DFT results

Formula, Symmetry, System, Functional, Theoretical smallest direct gap [eV], measured
ordered Hf0.5Zr0.5O2, #115, -, B3LYP, 6.277, -
BaSrTi2O6 (BST 50/50), #6, -, GW (G₀W₀@PBE), 4.175, "BaSrTi2O6 (alloy, Pm-3m): smallest direct gap = 3.96 eV (film, optical transmittance)"
ordered SnS1.75Se0.25, #6, -, PBE+D3(BJ), 1.029, -
Sb4AlGaN6, Cm, -, HSE03, 1.815, -
sphalerite zinc monoselenide, -, -2.25% biaxial strain in the (110) plane, HSE06@PBE, 2.361, unstrained ZnSe (F-43m): band gap = 2.6 eV (0 K)
Pb4SSeTe2, #25, "+1.6% biaxial strain in the (001) plane, other dimensions held", optB86b-vdW, 0.567, -
zinc-blende GaAs, F-43m, -0.8% uniaxial strain along [110], r2SCAN0, 1.897, "unstrained GaAs (sphalerite, F-43m): band gap = 1.43 eV (at Γ)"
ordered Cd0.5Zn0.5S, #156, -1.2% uniaxial strain along [0001], HSE06@PBE, 2.500, -